First-principles data

cubic K2PtH6 (Fm-3m) by HSE06 -> calculated bandgap 5.04 eV
tetragonal LaRuGe (P4/nmm) by r2SCAN+rVV10 -> net magnetic moment μ 0.00 μB per atom
orthorhombic Cs3CaF5 (Immm) by r2SCAN, of the electrons alone, at long wavelengths -> refractive index 1.493, Δn 0.007
Tl3AsSe3 (R3m) by r2SCAN+rVV10 -> volume 28.8 Å³ per atom; vs measured: volume 28.50 Å³/atom (diffraction)
trigonal CdNiF6 (P312), temperature: 300 by Boltzmann equation in PET-OMat (on a structure that the potential relaxed and DFT didn't) -> thermal-conductivity-weighted median phonon mean free path at 300 K from the BTE with a machine-learning interatomic potential 16.6 nm
hexagonal TlTaSe2 (P6_3/mmc) by r²SCAN -> volume 23.3 Å³ per atom
2H-WTe2 (P6_3/mmc) by r2SCAN+D4 -> m*_DOS,e 1.74 m_e, minimum CB to CB+1 separation ΔE_min around the CBM 0.00 eV, lightest principal electron mass 0.44 m_e, maximum directional electron effective mass 0.57 m_e, energy separation to the next conduction band at the CBM 0.67 eV, DOS effective mass m_d* for holes 1.13 m_e
orthorhombic AlSeBr (Pmn2_1) by r2SCAN+D4 -> net magnetic moment μ 0.00 μB per atom